orthorhombic Sc2Au (Pnma); r2SCAN; volume: 21.3 Å³ per atom
hexagonal NaLiSe (P63/mmc); PBE; formation energy: -1.13 eV per atom
defect chalcopyrite zinc aluminum selenide, (100) surface; r²SCAN+rVV10; semilocal ionisation energy: 7.05 eV; semilocal electron affinity: 4.06 eV
Al28Ga19B1N48 doped with tin; HSE (32% exact exchange); energy over the unstrained binaries: 44 meV per cation
monoclinic TaV2SbO10 (P21/c); HSE06; calculated least direct gap: 4.13 eV
WSe2 containing 10^20.65 Nb atoms/cm³, grown at 1100 °C and anion richness 0.5 (0 = anion-poor, 1 = anion-rich); VASP (PBEsol with hybrid band edges); log10 of the holes per cm³: 20.65; acceptor level: 0.139 eV; log10 of the solubility per cm³: 20.86; supersaturation: -0.139 eV
Br/Si3/H structure at 1.25E13 electrons/cm²; r2SCAN; Stark shift of the gap: 31 meV; gate voltage: 0.979 V; capacitance-equivalent thickness: 1.46 nm
B1 rubidium fluoride; r2SCAN; density: 3.88 g/cm³; energy above competing phases: -527 meV/atom; cohesive energy: 3.68 eV/atom; vs lab value: density = 3.844 g/cm³ (NaCl structure, 298 K, X-ray density, X-ray diffraction), cohesive energy = 3.55 eV per atom
orthorhombic RbGaH2 (Pnma); r2SCAN; formation energy: -0.30 eV per atom
rhombohedral Pt6Pb4B (R-3m); PBE; calculated band gap: 0.00 eV
cubic rhenium selenide sulfide (ReSeS) (F-43m); r²SCAN+rVV10; formation energy: -0.57 eV per atom
CsPt2Ge2 (I4/mmm), (001) surface, another cut; r2SCAN; surface energy: 0.50 J/m²
TiPt3 (C2/m); r2SCAN; formation energy: -0.87 eV per atom
orthorhombic CaThSi3 (Cmcm); r²SCAN+rVV10; density: 5.54 g/cm³; energy above competing phases: 14 meV/atom; cohesive energy: 5.23 eV/atom; states at Fermi level: 0.38 per eV per atom
Zn2NF (Pna21); the study of doping limits (r²SCAN, against HSE06's band edges); p-type doping limit above the valence-band top: 1.36 eV; n-type doping limit below the conduction-band bottom: -0.04 eV
silicon doped with 3×10¹³ cm⁻³ of gallium at a strain of +0.3%; effective-mass theory with HSE06 parameters and dopant level, in ionisation statistics; freeze-out temperature: 58.4 K
alpha-uranyl oxide (P-3m1); HSE06; calculated band gap: 2.99 eV; vs lab value: UO3 (P-3m1): band gap = 2.26 eV (film, UV-vis spectroscopy)
tetragonal Sr2NiNbO6 (I4/m); r2SCAN; formation energy: -2.68 eV per atom
GeMe(tBu)(NMe2)2, 120 °C; B3LYP-D3(BJ) energies with OrbMol vibrations in transition-state theory; log10 of the selectivity for oxide: 11.8
HfRu (B2) structure at a richness in ruthenium of 0.75; Quantum ESPRESSO (PBE, unrelaxed); share of {100} facets: 3.99 %; share of the leading facets: 73.9 %; mean work function: 4.27 eV
hexagonal 4H-SiC with Al at a doping level of 10^16.1 cm⁻³ (growth conditions: 1600 °C, anion share 1); VASP (PBEsol); log10 of the holes per cm³: 16.02; acceptor level: 0.160 eV; log10 of the solubility per cm³: 20.13; supersaturation: -1.94 eV
monoclinic lithium indium double molybdate (LiInMo2O8) (C2/c); r2SCAN; formation energy: -2.12 eV per atom
tetragonal PrFe2P2 (I4/mmm), (001) surface; RPBE; adsorption energy of whole N2 in RPBE: -0.17 eV
anti-bixbyite triberyllium dinitride; r2SCAN; density: 2.74 g/cm³; cohesive energy: 5.41 eV/atom; vs lab value: density = 2.73 g/cm³ (cubic D5_3)
InSe containing 10^15 Cd atoms/cm³, grown at 325 °C and anion richness 0.6 (0 = anion-poor, 1 = anion-rich); our DFT code (r²SCAN); log10 of the holes per cm³: 15.00; log10 of the compensating charge per cm³: 12.72; log10 of the solubility per cm³: 16.39; supersaturation: -0.193 eV
rhombohedral CuPN2 (R-3m); r2SCAN; magnetic moment: 0.00 μB per atom
orthorhombic LiBaSb (Pnma), start: r²SCAN; GW (G0W0 from r²SCAN); calculated band gap: 1.35 eV
orthorhombic PtIn3 (Cmce), (100) surface; PBE; work function: 3.73 eV
Zr5Sn4 (P63/mcm), (10-12) surface; r2SCAN; surface energy: 1.48 J/m²
Tl in a dilute Cu–Tl alloy at 425 °C and +0.7 GPa; our DFT code (LDA) (remark: positive pressure is hydrostatic tension); solute-vacancy binding energy: 0.473 eV; exchange barrier: 0.315 eV; activation energy of the solute's diffusion: 1.70 eV; log10 of the solute's D in cm²/s: -14.33
CaHf(BO3)2 (R-3); r2SCAN; magnetic moment: 0.00 μB per atom
monoclinic Th2COF2 (P2/m); HSE06; calculated band gap: 2.32 eV